According to r2SCAN, Mg1 O6 Pb2 Te1 (R3, No. 146) has a high-frequency dielectric constant ε_∞ (r2SCAN) of 5.01. As measured, LiGaO2 (Pna21) has an electronic permittivity of 2.99 (along a, spectroscopic ellipsometry). According to r2SCAN, lithium gallate (P4_12_12, No. 92) has a high-frequency dielectric constant ε_∞ (r2SCAN) of 3.03.